Formula, Space group, Case, Method, Remark, Result, lab value
ErPt3, Pm-3m, -, rVV10+U+SOC, -, "largest spin moment on one atom 2.857 μB; largest orbital moment on one atom, in size 1.930 μB", -
Ge3 Nb2 Zr2, C2/m, "(001) biaxial strain, ε_∥ = +2.25%, ε_⊥ = 0", HISS+SOC, -, calculated band gap 0.00 eV, -
Ag1 Au2 Ta3 Zn6, Cmmm, -, PBEsol, -, elastic Debye temperature 279.6 K, -
ordered GeS₀.₅Se₀.₂₅Te₀.₂₅, R3m, -, PET-OMat-S (machine-learned potential), -, bulk modulus 34 GPa, -
Ag1 Mg3 Y4, P4/mmm, under biaxial strain of -1% in the (110) plane, PBEsol, -, "density of states within about 0.2 eV of the Fermi level 1.050 states/eV per atom; energy relative to the unstrained cell 1.767 meV/atom; mean in-plane stress, positive in tension -1.085 GPa", -
InCuTiCl6, P312, -0.75% biaxial strain in the (0001) plane, PBEsol, -, volume 25.1 Å³/atom, -
Gd3 S1 Sn1, Pm3̄m, -, PBEsol, -, formation energy -1.03 eV/atom, -
Co1 Mn2 Ni1 Pt2, P4mm, -, MACE-MPA-0 (machine-learned potential), not the ground state; without LO-TO splitting, highest zone-center phonon frequency 229 cm-1, -
CuAgAl2S3Te, P1, P1 order with 67% unlike pairs, PBEsol+D3, -, calculated band gap 1.25 eV, -
F2 O1 Sn2, P4₂/nmc, -, SevenNet-l3i5 (machine-learned potential), -, volume 18.1 Å³/atom, F2 O1 Sn2 (C2/m): volume 18.87 Å³/atom (diffraction)
Hg1 N6, P2₁/c, -, PBEsol+D3, doubtful: it includes the strain energy of another functional's geometry, formation energy 0.50 eV/atom, "Hg1 N6 (Pca21): formation enthalpy 133 kcal/mol (single crystal, 298 K)"
Al1 Bi3 Ga3 P1, Pmm2, -, r2SCAN, -, volume 28.7 Å³/atom, -